{"compound": "SnMn₂NiO₆", "space_group": "R3, No. 146", "system": "(0001) plane strained biaxially by +1.5%", "method": "HSE03", "magnetic moment [μB/atom]": 0.60}
{"compound": "GaCo", "space_group": "Pm3̄m, No. 221", "system": "keeping the CoFe lattice", "method": "DFT (PBEsol)", "magnetic moment [μB/atom]": 0.00}
{"compound": "FeCr₃O₆", "space_group": "R3, No. 146", "method": "PBEsol+U", "magnetic moment [μB/atom]": 0.20}
{"compound": "MnSn9O20", "space_group": "C2/m", "method": "r2SCAN meta-GGA", "magnetic moment [μB/atom]": 0.10}
{"compound": "Heusler Ni2MnSn", "space_group": "Fm-3m", "experiment": "saturation moment per atom = 1.012 μB (saturation magnetisation)", "method": "rSCAN", "magnetic moment [μB/atom]": 1.09}
{"compound": "CoRuMoTi₃", "space_group": "P4mm, No. 99", "method": "DFT (PBE)", "magnetic moment [μB/atom]": 0.05}
{"compound": "sodium nickel oxide", "space_group": "P1̄, No. 2", "method": "PBE+U", "magnetic moment [μB/atom]": 0.00}
{"compound": "CuPb₂TeO₆", "space_group": "I4/m, No. 87", "method": "DFT-LDA", "magnetic moment [μB/atom]": 0.10}
{"compound": "CrNi₂O₅", "space_group": "Cmcm, No. 63", "method": "PBE+U", "magnetic moment [μB/atom]": 0.50}
{"compound": "MnO", "space_group": "I-4m2", "system": "+1.5% biaxial strain in the (001) plane, other dimensions held", "method": "PBE+U", "magnetic moment [μB/atom]": 0.00}
{"compound": "TiReS2Te2", "space_group": "P-6m2", "method": "MS2", "magnetic moment [μB/atom]": 0.11}
{"compound": "Li2Ni3F8", "space_group": "R-3m", "method": "rev-vdW-DF2", "magnetic moment [μB/atom]": 0.46}
{"compound": "CoFe", "space_group": "Cmmm", "experiment": "CoFe (CuZn type, Pm-3m): saturation moment per atom = 2.35 μB (0 K, ordered state)", "method": "DFT (PBEsol)", "magnetic moment [μB/atom]": 2.19}
{"compound": "L10 FeNi", "space_group": "P4/mmm, No. 123", "system": "uniaxial [001] strain of +3%", "experiment": "unstrained Fe0.5Ni0.5 (alloy, Fm-3m): saturation moment per atom = 1.69 μB (experimental value quoted from Swartzendruber et al.)", "method": "r2SCAN meta-GGA", "magnetic moment [μB/atom]": 1.73}
{"compound": "WVO4", "space_group": "Cmmm", "system": "spins ferromagnetic", "method": "TPSS", "magnetic moment [μB/atom]": 0.36}
{"compound": "Ca3Mn2O7", "space_group": "Cmc21", "method": "r2SCAN meta-GGA", "magnetic moment [μB/atom]": 0.50}
{"compound": "lithium iron(III) pyrophosphate", "space_group": "P2₁, No. 4", "system": "AFM, alternating (001) planes", "method": "HSE06 hybrid DFT", "magnetic moment [μB/atom]": 0.00}
{"compound": "V₃Nb₃C₄", "space_group": "P4mm, No. 99", "system": "at a pressure of 2.5 GPa", "method": "SCAN", "magnetic moment [μB/atom]": 0.20}
{"compound": "RuNi", "space_group": "P4/mmm, No. 123", "system": "keeping the NiFe lattice", "method": "DFT (PBE)", "magnetic moment [μB/atom]": 0.00}
{"compound": "copper(II) bromide", "space_group": "P3̄m1, No. 164", "method": "r²SCAN+rVV10", "magnetic moment [μB/atom]": 0.33}
{"compound": "AuNi₂Ir", "space_group": "Pmmm, No. 47", "system": "at a pressure of 3 GPa", "method": "MS2", "remark": "doubtful", "magnetic moment [μB/atom]": 0.42}
{"compound": "manganese telluride", "space_group": "Cmc2₁, No. 36", "system": "uniaxial [010] strain of +0.75%", "method": "DFT (PBEsol)", "magnetic moment [μB/atom]": 0.00}
{"compound": "NiPdFe", "space_group": "Imm2, No. 44", "method": "WC", "magnetic moment [μB/atom]": 1.25}
{"compound": "RuHfBa₂O₆", "space_group": "Fm3̄m, No. 225", "system": "uniaxial [001] strain of +1.5%", "method": "HSE06 hybrid DFT", "magnetic moment [μB/atom]": 0.20}